First-principles data

InGaAl2Se6 (space group R3, no. 146) was studied in r2SCAN+D3(BJ), where its calculated smallest direct gap equals 0.939 eV.
BaSr<sub>2</sub>Sn<sub>3</sub>O<sub>9</sub> (space group P4/mmm) was studied in HSE06@PBE, where its calculated smallest direct gap equals 3.576 eV.
magnesium silicon nitride (space group P3m1) (+1% (0001) biaxial strain) was studied in RPBE, where its calculated smallest direct gap equals 1.278 eV. In the lab, MgSiN2 (Pna21) shows a smallest direct gap of 6.35 eV (film, optical transmittance).
An isolated sheet of HfZrSnSe<sub>6</sub> (biaxial strain ε<sub>∥</sub> = +4.5%) was studied in PBEsol, where its calculated smallest direct gap equals 0.810 eV.
Within SCAN, ordered Ga<sub>0.25</sub>Al<sub>0.75</sub>P (space group Cm) is found to have a calculated smallest direct gap of 2.241 eV.
ScGa3Al4N8 (space group Cm) was studied in PBEsol0, where its calculated smallest direct gap equals 5.044 eV.
Within PBE, LaLuSc2O6 (space group P-3m1) is found to have a calculated smallest direct gap of 3.130 eV.
Within HSE06@PBE, CdZnS2 (space group P3m1) (+1% biaxial strain in the (0001) plane, other dimensions held) is found to have a calculated smallest direct gap of 2.336 eV.
Within PBE, Y<sub>2</sub>InGaO<sub>6</sub> (space group P-6m2) (pressurized to 16 GPa) is found to have a calculated smallest direct gap of 3.244 eV.
Within GW (G0W0@PBE), Al<sub>3</sub>P<sub>2</sub>As (space group P3m1) (-1% strain applied along the [0001] axis) is found to have a calculated smallest direct gap of 3.101 eV.
ScGe<sub>2</sub>SbTe<sub>5</sub> (space group P3m1) (-2% (0001) biaxial strain) was studied in HSE06, where its calculated smallest direct gap equals 0.652 eV.
Within HSE03, an isolated sheet of molybdenum diselenide is found to have a calculated smallest direct gap of 1.744 eV.